DFT results

rhombohedral NiFe (space group No. 166) by vdW-DF-cx -> mean atomic volume 10.8 Å3/atom [observed: NiFe (P4/mmm): volume = 11.49 Å³/atom (diffraction)]
cubic TaP (space group No. 225) by RPBE (remark: without LO-TO splitting) -> highest Γ-point phonon frequency 250 cm-1 [observed: TaP (I41md): highest zone-centre phonon = 411 cm⁻¹ (single crystal, Raman at room temperature)]
trigonal Pb<sub>3</sub>S<sub>2</sub>Se (space group No. 164), -0.8% equibiaxial strain in (0001) by DFT (LDA) -> ΔE vs. the undeformed cell 0.991 meV per atom, average in-plane stress (tensile positive) -0.703 GPa
rhombohedral Sn<sub>6</sub>GeSi<sub>9</sub> (space group No. 160), uniaxial strain ∥ [11-20]: -0.5% by DFT-PBEsol -> computed electronic band gap 0.00 eV